Calculated properties

crystal & space group & system & experimental value & functional & computed smallest direct gap [eV] \\
\hline
chalcopyrite-type ZnSnP$_2$ (110) & - & 7.9 Å thin film & bulk ZnSnP2 (I-42d): band gap = 1.66 eV (298 K, direct) & HSE06@PBE & 1.772 \\
Al$_2$BAs$_3$ (11-20) & P3m1 & 3.8 Å thin film & - & PBEsol & 1.512 \\
wurtzite SiC (10-10) & - & d$_{slab}$ = 8.0 Å, hydrogen termination & bulk SiC (cubic, F-43m): smallest direct gap = 6.0 eV (300 K) & HSEsol & 4.126 \\
BaMg$_2$Sb$_2$ & P-3m1 & - & - & HSE06+D3(BJ) & 2.103 \\
Si$_2$CGe (11-20) & P3m1 & 3.4 Å thin film & - & PBEsol & 0.638 \\
Ga$_2$AsSb (11-20) & P3m1 & 8.5 Å thin film & bulk GaAs0.5Sb0.5 (alloy, F-43m): band gap = 0.81 eV & HSE06 & 1.707 \\
GeSb2STe3 & R3m & sheet, 1 layer & - & LDA (VWN) & 0.459 \\
vacancy-ordered double perovskite Rb$_2$SnCl$_6$ & - & - & optical gap = 4.42 eV (powder, diffuse reflectance) & r2SCAN & 3.058 \\
In$_2$SeS & R3m & isolated sheet, 1-layer slab & - & r2SCAN+D4 & 2.191 \\
Janus SnSSe & P3m1 & isolated sheet, 2L & - & r2SCAN+rVV10 & 1.477 \\
HfSSe & R3m & isolated sheet, 3L & - & PBE0@PBE & 2.394 \\
KAsF6 & R-3 & - & - & r2SCAN & 6.348 \\